Within r²SCAN, Fe3 Ni1 (Pm$\bar{3}$m, no. 221) is found to have a density of 8.08 g/cm3, a cohesion energy of 4.70 eV atom⁻¹ and a DOS at the Fermi level of 0.768 per eV per atom.

In the lab, BaTeO3 (P21/m) shows a volume of 18.76 Å³/atom (diffraction). BaTeO3 (P21/m) was studied in r2SCANh, where its atomic volume equals 18.7 A^3/atom.

Experimentally, CrBr3 (R-3) has a saturation moment per atom of 0.75 μB (BiI3 type, saturation magnetization, easy axis c). rhombohedral CrBr$_{3}$ was studied in r2SCAN+rVV10, where its net spin moment equals 0.75 μB/atom.

CsMo2I2Br5 (I41/amd) was studied in r2SCAN+U+rVV10, where its atomic volume equals 32.9 A^3/atom.

Within GGA-PBE, BaPdO3 (P63/mmc) is found to have a net spin moment of 0.00 μB/atom.

In the lab, AgSbTe2 (Fm-3m) shows a formation enthalpy of -44.5 kJ/mol (298 K, EMF). Within GGA-PBE, AgSbTe2 (R-3m) is found to have a formation energy per atom of -0.09 eV atom⁻¹.

Within HSE, Al1 Br7 Se1 (R3m, no. 160) is found to have a calculated lowest direct bandgap of 2.46 eV.

Cl6 Cs3 Lu1 (Fm$\bar{3}$m, no. 225) was studied in r2SCAN0, where its calculated bandgap energy equals 7.23 eV.

Within r²SCAN, RbMnCrS2 (Cccm) is found to have a net spin moment of 0.00 μB/atom.

Na4SiS4 (P-421c) was studied in GGA-PBE, where its formation energy per atom equals -1.09 eV atom⁻¹.

Within r²SCAN, Co2 F7 (P$\bar{1}$, no. 2) (remark: the magnetic order is undecided) is found to have a net spin moment of 0.00 μB/atom.

Within r²SCAN, Li2 O7 Pd2 Pt1 (C2/m, no. 12) is found to have an ε$_{∞}$ (r2SCAN) of 6.84.

Within r2SCAN+rVV10, Ag1 Au1 F6 (P2$_{1}$/c, no. 14) is found to have a formation energy per atom of -1.20 eV atom⁻¹.

F3 Mn1 (C2/c, no. 15) (element: Mn) was studied in r2SCAN+U+V (U and V by linear response), where its r2SCAN+U+V band gap equals 2.46 eV.

Within r²SCAN, F6 Mn1 Si1 (Fm$\bar{3}$m, no. 225) is found to have a ferromagnetic stabilization energy relative to the lowest competing magnetic order of -2 meV per magnetic atom.

Within DD-RSH-CAM with spin-orbit coupling, plumboselite (Pb$_{3}$O$_{2}$(SeO$_{3}$)) is found to have a calculated bandgap energy of 4.03 eV.

CrSCl (P-31m) was studied in r2SCAN+rVV10, where its density equals 3.53 g/cm3 and its cohesion energy equals 3.94 eV atom⁻¹.

Li2CrO3 (C2/c) was studied in r2SCAN+U, where its formation energy per atom equals -2.20 eV atom⁻¹.

Ge1 Si1 Zr1 (Fdd2, no. 43) (spin-unpolarized) was studied in r²SCAN, where its density equals 6.13 g/cm3, its cohesion energy equals 5.26 eV atom⁻¹ and its DOS at the Fermi level equals 0.321 per eV per atom.

Na2MgIn2S5 (R3m) was studied in r²SCAN, where its formation energy per atom equals -1.19 eV atom⁻¹.

La3 Mo1 N5 (I4/mcm, no. 140) was studied in r²SCAN, where its formation energy per atom equals -1.39 eV atom⁻¹.

Within r2SCAN+rVV10, H1 Mn1 O4 Sn1 (Cc, no. 9) is found to have a largest atomic magnetic moment of 3.30 μ_B, a net magnetization of 0.68 T and a ferromagnetic stabilization energy relative to the lowest competing magnetic order of 1 meV per magnetic atom.

Within GGA-PBE, Rb2Mn3S4 (Ibam) is found to have an atomic volume of 24.2 A^3/atom.

H6 Na2 O6 Pt1 (P$\bar{3}$, no. 147) was studied in r2SCAN+rVV10, where its density equals 4.37 g/cm3, its signed distance to the hull of all other phases (positive above) equals -34 meV/atom and its cohesion energy equals 3.86 eV atom⁻¹.